InGa₂N₂As in Imm2, #44 was studied in DFT-HSE06, where its cell volume per atom equals 15.9 Å^3/atom.
Within PET-OMAD-S (machine-learned potential), K2HgCl4 in C2/m is found to have a cell volume per atom of 28.5 Å^3/atom. Experiment gives K2HgCl4 (Pnma) a volume of 30.60 Å³/atom (diffraction).
CaCu6Ge2 in P4/mmm was studied in DFT-HSE06, where its cell volume per atom equals 15.2 Å^3/atom.
Within DFT-PBEsol, MnP-type NiSi in Pnma is found to have a cell volume per atom of 11.8 Å^3/atom. Experiment gives it a volume of 12.09 Å³/atom (diffraction).